- TaNbAsP$_{3}$ [No. 1]: HISS mixing energy relative to TaNbAs$_{4}$ and TaNbP$_{4}$ in the Cm structure 7.586 meV/atom
- Hf$_{2}$Zr$_{2}$O [No. 123]: DFT (r2SCAN) lattice parameter a 4.559 Å, lattice constant c 4.451 Å, crystallographic density D$_{x}$ 9.971 g/cc, average nearest-neighbor distance 2.439 Å
- ZnPd$_{3}$ [No. 139]: hybrid DFT (HSE06) calculated energy gap 0.0 eV
- B2 RuAl [Pm-3m], -3.6% uniaxial strain along [001], other dimensions held: DFT (PBEsol) ab-plane electron-phonon resistivity at 300 K 5.946 micro-ohm cm, e-ph resistivity at 300 K (I ∥ c) 5.686 micro-ohm cm, total EPC strength λ 0.344, electron MFP at 300 K 9.894 nm [measured: unstrained RuAl (Pm-3m): resistivity 14.3 μΩ cm (polycrystal, 300 K, van der Pauw)]
- Hf$_{2}$MnNi [No. 71]: PBEsol+DMFT maximum long-time d-shell magnetic moment in the paramagnetic phase 0.238 Bohr magnetons, instantaneous d-shell moment (maximum over sites) 1.835 Bohr magnetons, QP mass enhancement 1.273
- SnCd4Se2Te3 [R3m]: hybrid DFT (HSE06) average DOS within approximately ±0.2 eV of the Fermi level 0.117 states/eV per atom
- LiScPtSn [F-43m]: MVS (remark: doubtful: the run may have ended in a false, metastable or unconverged electronic or spin state) electron effective mass m* 1.40 mₑ
- PbSi4C5 [I-4m2]: DFT (PBEsol) c$_{33}$ 318.2 GPa, c$_{44}$ 166.8 GPa, Poisson's ratio (Hill) 0.205, aggregate compressional wave velocity V$_{P}$ 8.384 km s⁻¹, transverse acoustic velocity v$_{T}$ in polycrystalline form 5.105 km s⁻¹, θ$_{D}$^el 741.1 K
- Re$_{2}$MoS$_{4}$Se$_{2}$ [No. 187]: optB86b-vdW (remark: doubtful: it includes the strain energy of another functional's geometry) formation energy per atom -0.5 eV/atom
- Ge$_{3}$S$_{5}$Se [No. 8]: r2SCAN+D3(BJ) (remark: doubtful) reciprocal of the direction-averaged inverse hole effective mass 0.491 mₑ
- Hf2NbV5S12 [P1], +1.2% biaxial strain in the (001) plane: hybrid DFT (HSE06) lattice parameter a 7.678 Å, lattice parameter b 7.687 Å, lattice constant c 7.652 Å, crystallographic density D$_{x}$ 4.485 g/cc, average nearest-neighbor distance 2.345 Å, d$_{min}$(Nb–first shell) 2.373 Å
- Li3In [Fm-3m], at 3 GPa: DFT (PBEsol) (remark: without LO-TO splitting) highest phonon wavenumber at q = 0 (without LO–TO splitting) 397 1/cm